Computed values

compound  symmetry  system  experimental value  theory  remark  result
WMoS2Se2  P3m1  -  -  PBE+D3(BJ)  -  lattice constant a 3.210 Å; lattice constant c 24.85 Å
anti-CdI2-type Ti₂O  -  vanadium substitutional on Ti, 12.5% V  -  PBE  -  density of states within about 0.4 eV of the Fermi level 0.499 states/eV per atom
As2 Ga2 In3 P3  Cm  -  -  HSE06@PBE  -  computed widest gap near the Fermi level 0.839 eV; computed gap between filled and empty levels 0.839 eV
Al1 As1 In2 Sb2  Cm  -  -  MACE-MPA-0 (machine-learned potential)  -  volume 31.7 Å³ per atom
monoclinic LiBO₂  -  -  optical gap = 7.56 eV (vacuum-UV transmission cutoff)  PBE  -  computed widest gap near the Fermi level 5.713 eV; computed gap between filled and empty levels 5.713 eV
monoclinic HfO₂  -  (010) face, 7.8 Å film  HfO2 (phase not stated): electron affinity = 2.7 eV  PBE0@PBE  -  electron affinity 1.26 eV
Mo1 Se1 Te1  P3̄m1  neutral v_Te, 24-atom cell  -  rSCAN  doubtful  net spin moment of the cell 0.109 μB; largest spin moment on one atom 0.040 μB
Ni4AgCuSn2  R-3m  neutral Cu vacancy, 32-atom cell, from the pure elements  -  MACE-MPA-0 (machine-learned potential)  -  defect formation energy 0.87 eV
Ti4CN  C2/m  -  -  PBE  -  volume 13.1 Å³ per atom
Ti2Se3Te  P3m1  -  -  rev-vdW-DF2  -  density of states within about 0.4 eV of the Fermi level 0.601 states/eV per atom
La2CdSnO6  P21/c  -  -  PBE0@PBE  -  computed smallest direct gap 3.456 eV
CaC2  I4/mmm  (001) surface, 12.7 Å film  -  PBEsol  -  surface energy 0.72 J/m²
Heusler LaCu₂In  -  -  -  r2SCAN  -  density of states within about 0.4 eV of the Fermi level 0.383 states/eV per atom
t-ZrO₂  -  neutral v_Zr, 24-atom cell, O-rich  -  rSCAN  doubtful: it includes the strain energy of another functional's geometry  defect formation energy 5.62 eV
Fe2PtCo  Pmmm  (110) surface, 4.2 Å film  -  rSCAN  -  density of states within about 0.2 eV of the Fermi level 0.769 states/eV per atom; spin polarisation near the Fermi level -64.15 %; largest spin moment on one atom 3.170 μB
Fe1 Pt1  R3̄m  (101̄0) face, 3.9 Å film  bulk Fe1 Pt1 (P4/mmm): band gap = 0 eV (metallic, no gap)  PBEsol  -  computed band gap 0.00 eV